At the PET-OMAD-S (machine-learned potential) level, Zr3CN2 [No. 12] shows a formation energy of -1.68 eV/atom. At the revTPSS level, AlCu [No. 221] shows a density of states within about 0.2 eV of the Fermi level of 0.320 states/eV per atom and a mean Fermi velocity of 8.842 10⁵ m/s. According to PBE, Cu2PbO2 [No. 15] has a volume of 15.6 Å³/atom. Measurements on it find a volume of 15.08 Å³/atom (diffraction). At the PBEsol level, Ge2In2STe4 [No. 8] (pressurized to 8 GPa) shows a density of states within about 0.2 eV of the Fermi level of 0.309 states/eV per atom. According to HSE06, FeTeS [No. 31] has a calculated smallest direct gap of 1.444 eV. According to r²SCAN, Mg3S2Se [No. 146] has a mean electron effective mass of 0.26 m_e. At the PBE level, VNiSi [F-43m] shows a net magnetic moment of 0.30 μB/atom. At the r2SCAN+rVV10 level, NbW3Se8 [No. 187] ((0001) in-plane biaxial strain of +3%, no out-of-plane cell relaxation) shows a mean distance to the nearest neighbour of 2.571 Å, a shortest distance from Se to its first shell of neighbours of 2.562 Å and a longest distance from Se to its first shell of neighbours of 2.596 Å. At the PBE level, Tb2PdNi2 [No. 127] shows a lattice constant a of 7.119 Å and a lattice constant c of 3.679 Å. According to PBEsol, Ba2YInSe5 [No. 36] ((001) plane strained biaxially by -1%) has a mean electron effective mass of 0.20 m_e. At the MACE-MPA-0 (machine-learned potential) level, AlB2-type vanadium diboride ((0001) plane strained biaxially by -3%) shows a volume of 7.5 Å³/atom. Experimentally, unstrained VB2 (P6/mmm) has a volume of 7.82 Å³/atom (diffraction). According to PBE, an atomically thin sheet of GeBi2Te4 (remark: doubtful) has an electron affinity of 4.14 eV. At the PBEsol level, LaPd2Ga3 [No. 191] ((10-10) plane strained biaxially by -1.2%) shows a volume of 17.7 Å³/atom. When unstrained LaPd2Ga3 (P6/mmm) is measured, the volume is 18.29 Å³/atom (diffraction). At the EAM (force field) level, platinum dialuminide [No. 139] ((001) plane strained biaxially by -3%) (remark: doubtful: it relaxed to a cell whose proportions differ from the given one's by over 8%) shows an energy relative to the unstrained cell of 9.901 meV/atom and a mean in-plane stress, positive in tension of -3.002 GPa. According to revPBE+D3(BJ), gold diantimonide [No. 225] (at the lattice parameters of AuGa2) (remark: doubtful) has a mean Fermi velocity of 9.816 10⁵ m/s. At the PBEsol+D3(BJ) level, BaFCl [No. 129] shows a volume of 22.0 Å³/atom. Experimentally, BaFCl (P4/nmm) has a volume of 23.56 Å³/atom (diffraction). At the PBEsol level, gamma-Y2Si2O7 [P21/c] (-2.25% biaxial strain in the (001) plane) shows a lattice constant a of 4.602 Å, a lattice constant b of 10.57 Å, a lattice constant c of 5.708 Å, a density of 4.165 g/cm³, a mean distance to the nearest neighbour of 1.734 Å and a shortest distance from O to its first shell of neighbours of 1.622 Å. In experiments on unstrained Y2Si2O7 (γ, P21/c), the density is 4.04 g/cm³ (theoretical density). According to PBE, Sc2InGaO6 [R32] (R32 order with 0% unlike pairs) has a density of 5.204 g/cm³, a mean distance to the nearest neighbour of 2.040 Å, a lattice constant a of 5.329 Å and a lattice constant c of 28.84 Å. At the PBE level, PdCoSi4 [No. 123] shows a density of states within about 0.2 eV of the Fermi level of 0.223 states/eV per atom. At the WC level, RhCo [P3m1] (P3m1 order with 12% unlike pairs) shows a calculated band gap of 0.00 eV. According to PBE, Ti2MoAlC2 [No. 186] (pressurized to 7.5 GPa) has a lattice constant a of 3.013 Å, a lattice constant c of 18.30 Å, a density of 5.599 g/cm³, a mean distance to the nearest neighbour of 2.199 Å, a shortest distance from Al to its first shell of neighbours of 2.763 Å and a longest distance from Al to its first shell of neighbours of 3.013 Å. At the PBEsol level, Cs2LiAsBr6 [No. 123] shows a density of 4.383 g/cm³, a mean distance to the nearest neighbour of 2.824 Å, a lattice constant a of 5.311 Å, a lattice constant c of 11.11 Å and a mean distance from the Li site to its 6 nearest neighbours of 2.761 Å. According to r²SCAN, NbMoTiVSi4 [No. 25] ((010) plane strained biaxially by +1.2%) has a calculated band gap of 0.00 eV. At the PBE0@PBE level, ordered Cd0.5Zn0.5Te [No. 115] ((110) in-plane biaxial strain of +2.4%, no out-of-plane cell relaxation) shows a calculated smallest direct gap of 2.139 eV.